First-principles data

| compound | space group | case | method | remark | theoretical band gap [eV] | expt. |
|---|---|---|---|---|---|---|
| Al₂VAsO₈ | F4̄3m | - | HSE06 | doubtful: two programs disagree under PBEsol | 4.8 | - |
| MgScIrPt | P4mm | - | HSE06 | - | 0.0 | - |
| GaAl₂N₃ | P3m1 | biaxial ε∥ = -2%, (0001) plane | HSE06 | - | 4.1 | GaAl2N3 (alloy, P63mc): band gap = 4.87 eV (film, optical transmittance and reflectance) |
| Sr₃CaCl₄Br₄ | Cm | - | HSE06 | - | 6.2 | - |
| Ca₃MgO | Pm3̄m | - | MN15-L | - | 0.0 | - |
| Hf₂PtSSe₅ | P3m1 | - | HSE06 | - | 0.9 | - |
| Cd₂SeS | P3m1 | (3+3) SL | PBEsol | - | 0.6 | - |
| MgPb₃Sn₂Te₆ | C2/m | - | SCAN+rVV10 | - | 0.6 | - |
| LiSc₂NbO₆ | R3 | biaxial ε∥ = +1.5%, (0001) plane | PBEsol0+SOC | - | 6.2 | - |
| Al₂Se₅ | I4/m | - | HSE06 | - | 2.3 | - |
| Mg₂In₂Se₅ | P3̄m1 | - | HSE06+D3(BJ) | - | 1.5 | - |
| LuHfGe4 | Pm | - | HSE06 | - | 0.0 | - |